Calculated properties

| Crystal | Symmetry | System | measured | Method | Result |
|---|---|---|---|---|---|
| KNaTe | Pnma | - | - | DFT-HSE06 | computed least direct gap 2.82 eV; density 3.09 g/cm³; energy above competing phases -28 meV/atom |
| ScHfSi | Fmmm | - | - | DFT-PBE | computed band gap 0.00 eV |
| Ni2BeH | I-4m2 | - | - | DFT-PBE | energy of formation -0.21 eV/atom |
| CoPt5P | P4/mmm | - | - | DFT-r2SCAN | energy of formation -0.19 eV/atom |
| NaCrO(SO4) | C2/c | - | - | DFT-r2SCAN | largest atomic moment 2.16 μB; magnetisation 0.00 T; lead of parallel spins over the best other order -82 meV per magnetic atom |
| CrCoSb2 | P-3m1 | - | - | DFT-r2SCAN | net moment 0.87 μB/atom |
| Tl2PbO2 | P-3m1 | - | - | DFT-PBEsol | net moment 0.00 μB/atom |
| La2Fe2S5 | Cmc21 | - | - | DFT-r2SCAN | largest atomic moment 3.39 μB; magnetisation 0.00 T; lead of parallel spins over the best other order -13 meV per magnetic atom |
| Os4Be2Si3 | Cmmm | - | - | DFT-r2SCAN | energy of formation -0.33 eV/atom |
| Ra2GaNbO6 | Fm-3m | - | - | DD-r2SCANH with spin-orbit coupling | computed band gap 5.25 eV |
| Y2NiOs3 | P63/mmc | - | - | DFT-r2SCAN | computed band gap 0.00 eV |
| Fe2AlTiO6 | P1 | - | - | r2SCAN+U | volume 9.9 Å³/atom |
| O3-type NaVS2 | - | - | - | DFT-HSE06 | computed least direct gap 1.79 eV |
| CsAlTe2 | C2/c | - | - | DFT-PBE | computed band gap 2.04 eV |
| LuOCl | Pmmn | - | - | an optimally tuned hybrid (PBE-based) | tuned share of exact exchange at short range 44.8 %; spread of the Wannier function that it's tuned on 1.37 Å² |
| SrPtAl4Si2 | P4/mmm | - | - | DFT-PBE | volume 18.9 Å³/atom |
| K4P2O7 | C2 | - | - | DFT-r2SCAN | net moment 0.00 μB/atom |
| Li3PO4 | I-42m | - | Li3PO4 (Pnma): optical gap = 8.37 eV (single crystal, 78 K, optical absorption edge at K = 100 cm-1); Li3PO4 (lithiophosphate, Pmn21): density = 2.46 g/cm³ (measured specific gravity) | r2SCAN0 | computed least direct gap 9.91 eV; density 2.56 g/cm³; energy above competing phases 20 meV/atom |
| YMo3O6 | R3 | transition: Curie | - | r2SCAN+U fit to orders, mean field | mean-field Curie temperature by the fit to orders 422 K |
| RaThO3 | Pnma | - | - | DFT-r2SCAN | density 8.87 g/cm³; energy above competing phases -20 meV/atom; cohesive energy 6.75 eV/atom |
| Sr2BiScO6 | Fm-3m | - | - | r2SCANh | net moment 0.00 μB/atom |
| SbB3O6 | Cc | - | - | DFT-PBE | net moment 0.00 μB/atom |
| Li4SbO5 | P-1 | - | - | a learned potential, on a structure that the potential relaxed and DFT didn't | volume by a learned potential, on a structure that it relaxed and DFT didn't 9.48 Å³ per atom; formation energy by a learned potential, on a structure that it relaxed and DFT didn't -1.991 eV per atom; energy above rivals by a learned potential, on a structure that it relaxed and DFT didn't 40 meV per atom |
| BiScV2O8 | I-4m2 | - | - | r2SCAN+rVV10 | energy of formation -2.63 eV/atom |